[GGA-PBEsol] Hf3Zr2TaN6 (P3m1, no. 156) (remark: without LO-TO splitting): highest zone-center phonon = 668 cm-1
[r2SCAN+D3(BJ)] Ge2Sn3S2Se8 (P3m1, no. 156): calculated band gap = 0.27 eV
[LAK] Be4FePb (F-43m): density of states within about 0.2 eV of the Fermi level = 0.177 states/eV per atom
[PET-OMAD-S (machine-learned potential)] Pb3SeTe2 (P-3m1, no. 164): bulk modulus = 43 GPa
[rev-vdW-DF2] carbon monoxide (CO) (Pnma, no. 62), at p = 1 GPa: electron effective mass = 1.25 m_e
[HSE] Ru3Ge (P63/mmc, no. 194): calculated band gap = 0.00 eV
[rev-vdW-DF2] LaIr2Ga2 (I4/mmm, no. 139): volume = 19.0 Å³/atom
[PBEsol+DMFT] PtPdAgIn (Pmmm, no. 47): largest lasting moment of a d shell in the paramagnet = 0.013 μB, largest instantaneous moment of a d shell = 0.666 μB, mass enhancement of the quasiparticles = 1.007
[r²SCAN] PdCo3SiGe3 (Cm, no. 8): density of states within about 0.2 eV of the Fermi level = 0.527 states/eV per atom
[r²SCAN] W2PtAl3 (R-3m, no. 166): volume = 14.6 Å³/atom
[WC] LaBr3 (P63/mmc): calculated band gap = 2.23 eV [expt.: LaBr3 (P63/m): band gap = 5.9 eV]
[TM] ScTiN2 (P4/mmm, no. 123): volume = 10.4 Å³/atom